DFT results

LiH in Fm-3m, Ni substituting for Li, 12.5% Ni by rSCAN → computed HOMO-LUMO gap 0.000 eV
ZrTiP2Cl2, Bi substituting for Ti in a sheet, 1 in 6 by r²SCAN+D3(BJ) (remark: doubtful: it includes the strain energy of another functional's geometry) → substitution energy E_sub 3.0 eV
Nb6SiC2N3 in Amm2 by r²SCAN+rVV10 (remark: doubtful: it includes the strain energy of another functional's geometry) → excess enthalpy over a mechanical mixture of Amm2 Nb2CN and Amm2 Nb2SiN 109.1 meV/atom
MoSTe, point defect Bi_{Te} in a sheet, 1 of 12 replaced by hybrid DFT (HSE06) → computed maximum bandgap in the neighbourhood of the Fermi energy 1.140 eV, largest single-site spin moment (m_max) 0.084 μB
W6Ta in P-1 by DFT (r2SCAN) → lattice parameter along the a axis 2.759 Å, cell length b 4.498 Å, c lattice constant 9.423 Å, D_calc 18.87 g cm⁻³, mean NN distance 2.731 Å, average bond length from Ta to its 8 closest atoms 2.772 Å
CoFe in R-3m, (10-10) surface, 4.3 Å film by DFT (PBEsol) → spin polarization near E_F -64.02 %, largest single-site spin moment (m_max) 2.781 μB
MnO in R-3m, neutral Mn vacancy, 28-atom cell by vdW-DF → total spin magnetic moment of the cell 3 μB, largest single-site spin moment (m_max) 4.389 μB
ordered CdGe0.5Si0.5O3 in R3 by MACE-MPA-0 (machine-learned potential) → C44 28.62 GPa, max. Γ phonon freq. (computed cell) 698.8 cm-1, Poisson's ratio from the Hill-averaged bulk and shear moduli 0.340, aggregate compressional wave velocity V_P 6.018 km s⁻¹, shear sound speed (polycrystalline) 2.966 km s⁻¹, Debye temperature derived from elastic moduli 442.2 K
Sc4InN5 in C2/m, neutral O interstitial, 30-atom cell, from the pure elements by DFT (PBE) (remark: doubtful: it includes the strain energy of another functional's geometry) → defect formation enthalpy ΔH_f 1.4 eV
PbSiCS in R3m, 2D sheet, 1L nanosheet by PBEsol+D3 → computed lowest direct band-gap energy E_dir 0.544 eV
4H-C, (0001) slab, 12.4 Å thick hydrogen-passivated film by PW91 → electron affinity 0.9 eV
Li2HfO3 in C2/m, (100) slab, film thickness 14.0 Å by MACE-MPA-0 (machine-learned potential) → surface energy per unit area 0.6 J m-2
Cu2Sb2Se5 in P-3m1, 2D sheet, 1L nanosheet by PBE+D3(BJ) → near-Fermi-level density of states (DOS, window half-width ≈ 0.2 eV) 0.595 states/eV per atom
alpha-Sn, (110) slab, 6.9 Å thick hydrogen-passivated film by DFT (PBEsol) → nucleus-to-nucleus film thickness excluding hydrogen atoms 4.510 Å, minimum pair distance r_min (H atoms omitted) 2.799 Å
M-type YTaO4 by DFT (r2SCAN) → average bond length from Ta to its 4 closest atoms 1.901 Å
RuCo2NiSi8 in P4/mmm by DFT (LDA) → near-Fermi-level density of states (DOS, window half-width ≈ 0.4 eV) 0.369 states/eV per atom
cubic perovskite YAlO3 in Pm-3m by SevenNet-0 (machine-learned potential) → mean atomic volume 10 Å³ per atom; vs experimental value: YAlO3 (P63/mmc): volume 12.34 Å³/atom (diffraction)
delafossite AuAlO2 in R-3m, point defect V_{Au}[0], 28 atoms/cell by DFT (PBEsol) (remark: doubtful) → near-Fermi-level density of states (DOS, window half-width ≈ 0.4 eV) 0.141 states/eV per atom
Co, (0001)-cut slab, approximately 8 Å thick, with Ir on the outermost Co sites by DFT (PBE) → net magnetic moment μ 0.9 Bohr magnetons per atom
ZnCdV2O7 in C2 by SevenNet-0 (machine-learned potential) → bulk modulus K 91 GPa
InGa3Se4 in P3m1, neutral In interstitial, 32-atom cell by PBE+D3(BJ) → max. displacement of host atoms 0.440 Å
ordered ZnS0.75Se0.25 in P3m1, (11-20) slab, film thickness 3.8 Å by DFT (LDA) → ionisation energy 6.4 eV
ordered Mg0.5Zn0.5O in P3m1, point defect V_{Zn}[0] (site 2 of 3), 36 atoms/cell by DFT (PBE) → total spin magnetic moment of the cell 1.97 μB, largest single-site spin moment (m_max) 0.329 μB
PtTe in R-3m, (10-11) slab, film thickness 6.8 Å by DFT (PBE) (remark: doubtful: it includes the strain energy of another functional's geometry) → surface energy per unit area 0.6 J m-2
MnP-type NiSi in Pnma by DFT (PBE) → lattice parameter along the a axis 5.201 Å, cell length b 3.334 Å, c lattice constant 5.640 Å, D_calc 5.894 g cm⁻³, mean NN distance 2.289 Å, shortest nearest-neighbor distance 2.289 Å; vs experimental value: a = 5.175, b = 3.332, c = 5.609 Å (diffraction, on the paper's own axes), density 5.92 g/cm³
PtPd2 in P-3m1, point defect Cu_{Pt}, 1 of 9 replaced by DFT (PBEsol) → substitution energy E_sub -0.1 eV
Zn5S3Se2 in R3m by DFT (PBEsol) → lattice parameter along the a axis 3.862 Å, c lattice constant 47.46 Å, D_calc 4.722 g cm⁻³, mean NN distance 2.340 Å, shortest nearest-neighbor distance 2.312 Å
ordered Sc0.75In0.25N in Cmmm by DFT (r2SCAN) → computed maximum bandgap in the neighbourhood of the Fermi energy 1.156 eV, computed HOMO-LUMO gap 1.156 eV
CsTlClI in P4mm, (110) slab, film thickness 3.5 Å by DFT (PBE) → mean NN distance 3.181 Å, slab thickness between the outermost nuclei 0.000 Å, shortest nearest-neighbor distance 2.806 Å
TaNbP2 in Pc by DFT (PBEsol) → D_calc 8.981 g cm⁻³, mean NN distance 2.514 Å, lattice parameter along the a axis 4.690 Å, cell length b 4.690 Å, c lattice constant 6.113 Å, cell angle beta (conventional cell) 112.6 deg
Al3NPSb in Cm, (010) slab, film thickness 3.6 Å by DFT (r2SCAN) → mean NN distance 2.024 Å, slab thickness between the outermost nuclei 3.504 Å, shortest nearest-neighbor distance 1.802 Å
TaTiSi2, (100)-cut slab, about 7 Å thick, orientation given in the ordered crystal's axes, with vanadium in place of the outermost titanium by DFT (PBE) → mean NN distance 2.536 Å, thickness d from the bottommost to the topmost atom 5.437 Å, substituent–host NN distance in the slab 2.426 Å